First-principles data

HISS+SOC run on Pb3S2Se [C2/c], -1.6% biaxial strain in the (001) plane (remark: doubtful: the gap is so narrow that the bands may be crossed or inverted) finished: calculated lowest direct bandgap = 0.324 eV
N12-SX run on CsRbTeSe [P3m1] finished: calculated lowest direct bandgap = 1.949 eV, harmonic average of the effective mass of holes over crystal directions = 1.911 m₀
PBEsol run on FeAs2 [Pnnm] finished: calculated lowest direct bandgap = 0.468 eV
HSEsol run on ordered Ge0.5Sn0.5O2 [Cmmm] finished: calculated lowest direct bandgap = 2.822 eV
HSE03 run on Al4NP2Sb [P-4m2] finished: calculated lowest direct bandgap = 0.627 eV, G_H = 49.13 GPa, Hill-averaged Young's modulus = 125.3 GPa, second-order elastic constant C11 = 173.2 GPa, second-order elastic constant C12 = 55.09 GPa, second-order elastic constant C13 = 67.95 GPa
HISS run on Zn2SnSiAs4 [I-42m], ε_biax = -0.8% in the (001) plane finished: calculated lowest direct bandgap = 1.222 eV, E(ε) − E(0) = 1.147 meV/atom, average in-plane normal stress (+ tensile, − compressive) = -1.011 GPa
CAM-B3LYP run on M'-YTaO4, ε_biax = -1% in the (100) plane finished: calculated lowest direct bandgap = 9.309 eV; vs experimental value: unstrained YTaO4 (C2/c): band gap 5.0 eV (transmittance)
HSE06 run on YVS4 [I4_1/a] finished: calculated lowest direct bandgap = 1.338 eV
HSE06 run on MgInAlTe4 [I-4], ε_[100] = -2%, uniaxial finished: calculated lowest direct bandgap = 2.311 eV
vdW-DF2 run on Ba3Y2S6 [I4/mmm] finished: calculated lowest direct bandgap = 1.662 eV
PBEsol+D3(BJ) run on CaSnSeO6 [P312] finished: calculated lowest direct bandgap = 2.022 eV
HSE06 run on ordered ZnS0.5Se0.5 [R3m], ε_biax = +1% in the (0001) plane finished: calculated lowest direct bandgap = 2.608 eV
HSE06 run on YAgO2 [P6_3/mmc] finished: calculated lowest direct bandgap = 4.375 eV
RS-DDH run on RbAlSiO4 [I-4], on the lattice of KAlSiO4 finished: calculated lowest direct bandgap = 8.670 eV
mTASK run on Ba2PbSnO6 [C2/m] finished: calculated lowest direct bandgap = 0.878 eV
PBEsol run on Zn2OS [I-42d], (100) biaxial strain, ε_∥ = -3.6%, ε_⊥ = 0 finished: calculated lowest direct bandgap = 1.381 eV
HSE06 run on AuAgCl6 [R-3], (0001) biaxial strain, ε_∥ = -1.5%, ε_⊥ = 0 finished: calculated lowest direct bandgap = 1.576 eV
PBEsol run on LiSbSe2 [R-3m] finished: calculated lowest direct bandgap = 0.533 eV
HSE06 run on 6H-SiC [P63mc], at 5 GPa finished: calculated lowest direct bandgap = 4.159 eV; vs experimental value: SiC (3C, F-43m) at ambient pressure: smallest direct gap 6.0 eV (298 K)
DD-RSH-CAM run on BeCdSSe [Pmc21] finished: calculated lowest direct bandgap = 3.435 eV
DD-RSH-CAM run on MgHfSiO5 [C2/c] finished: calculated lowest direct bandgap = 8.419 eV
LDA run on gamma-Ge3N4 [Fd-3m], at 10 GPa finished: calculated lowest direct bandgap = 2.256 eV
evGW0@r2SCAN run on B3N2P [Imm2] finished: calculated lowest direct bandgap = 1.837 eV
HSEsol run on cristobalite-type PNO [I2_12_12_1], ε_biax = -1% in the (010) plane finished: calculated lowest direct bandgap = 7.149 eV